Computed values

Formula	Space group	Theory	Atomic volume [Å³ per atom]	measured
AgPdSbS3	P212121, #19	r²SCAN	23	-
LaY3	Cmcm, #63	r²SCAN	35	-
NaCo2TeO6	R3, #146	r²SCAN+U	11	-
C6H14Cl2Na2O9S2	C2/c	r²SCAN+rVV10	11	volume 11.29 Å³/atom (293 K, diffraction)
Rb2Pd3HfS6	Fmmm, #69	r²SCAN	25	-
Ru3Al2Si	Cmmm, #65	r²SCAN	13	-
Rb3La3UTe8	R-3m, #166	r²SCAN+rVV10	42	-
Sr4Ca3Sn3N2	Cmmm, #65	r²SCAN	27	-
MgPdIn4	I4/mcm, #140	r²SCAN	22	-
RbLi2BiCl6	R-3, #148	r²SCAN+rVV10	29	-
Y2CrAlC	P4/mmm, #123	r²SCAN	19	-
C10H16Li4N2O10	P-1, #2	r²SCAN+rVV10	8	volume 9.04 Å³/atom (295 K, diffraction)